DFT results

1. RbSrCl3 (space group R-3, #148): GW (G₀W₀@r2SCAN) calculated band gap E<sub>g</sub> 8.55 eV
2. K2WTcO6 (space group P4/mmm), transition: Néel: r2SCAN linear response, mean field Néel temperature in the mean-field approximation (linear response) 1232 K
3. A15 Ti<sub>3</sub>Sb, double counting: fixed, kelvin: 600: PBEsol+DMFT at 600 K with a fixed double counting magnetic-ion share of the DMFT DOS at the gap edge where that share is smaller (0 if gapless or if a wide band sets the gap) 0.0 %
4. ilmenite-type sodium manganese trichloride: r2SCAN+U+rVV10 fit to orders width of the magnon spectrum from mapping the energies of magnetic orders onto a spin model 3 meV, paramagnetic Curie temperature θ<sub>p</sub> by total-energy mapping of magnetic orders 13 K, magnon speed from a fit to the energies of magnetic configurations 0.2 km s⁻¹ [observed: Curie-Weiss temperature = 0 K (ilmenite type, single crystal, Curie-Weiss fit above 60 K, magnetic susceptibility)]
5. SbAsP<sub>2</sub>Se<sub>6</sub> (space group P1, No. 1), nonmagnetic calculation: vdW-DF-cx calculated density 4.92 g/cc
6. Se<sub>2</sub>O<sub>2</sub>Cl<sub>6</sub> (space group P-1, No. 2): r2SCAN+D4 calculated minimum vertical gap between the valence and conduction bands 3.04 eV
7. RbAg2EuTe4 (space group P4mm): r2SCAN+rVV10 calculated density 6.71 g/cc, energy relative to competing phases -14 meV/atom, cohesive energy of the solid 3.28 eV/atom, total DOS at the Fermi energy 0.56 per eV per atom
8. Co<sub>2</sub>NiLu<sub>3</sub>O<sub>9</sub> (space group P2<sub>1</sub>2<sub>1</sub>2<sub>1</sub>, No. 19): r2SCAN+U calculated minimum vertical gap between the valence and conduction bands 1.40 eV
9. KCaBiI6 (space group R3): vdW-DF-cx E<sub>form</sub> -1.05 eV/atom
10. TaSbO<sub>3</sub> (space group P-1, No. 2): a Pourbaix diagram (r2SCAN+D4, with tabulated energies of ions and oxides) maximum percentage of non-O, non-H atoms lost to dissolution or gas evolution at pH 1 from −0.7 to 0.7 V 50 %, V(O-containing solid products)/V(parent) at maximum ΔG<sub>pbx</sub> over −0.7 to 0.7 V, pH 1 0.0, maximum Pourbaix decomposition energy at pH 1 from −0.7 to 0.7 V 0.53 eV/atom
11. ScCuSrSe<sub>3</sub> (space group Cmcm, No. 63): r2SCAN+rVV10 calculated band gap E<sub>g</sub> 0.91 eV
12. Ta2NiBe3 (space group P63/mmc): r²SCAN calculated density 10.60 g/cc, cohesive energy of the solid 5.60 eV/atom, total DOS at the Fermi energy 0.487 per eV per atom